Calculated properties

With HSE06, we obtain for zircon LuVO$_4$ (+0.8% biaxial strain in the (001) plane) (remark: without LO-TO splitting) a highest-frequency Γ mode without LO–TO splitting of 937 1/cm. As measured, unstrained LuVO4 (I41/amd) has a highest zone-centre phonon of 899 cm⁻¹ (Raman).

Calculations on In$_3$Al$_3$P$_5$Bi (Cm) with HSE06 yield a lowest zone-center optical phonon frequency (negative if imaginary) of 41.67 1/cm.

Calculations on Sr$_4$SSe$_3$ (P4/mmm) with r2SCAN+D3(BJ) (remark: without LO-TO splitting) yield a highest-frequency Γ mode without LO–TO splitting of 229 1/cm.

Calculations on wurtzite MgS (P63mc) (started as wurtzite) with LDA yield a volume of 21.9 Å³/atom. Experimentally, MgS (Fm-3m) has a volume of 17.61 Å³/atom (diffraction).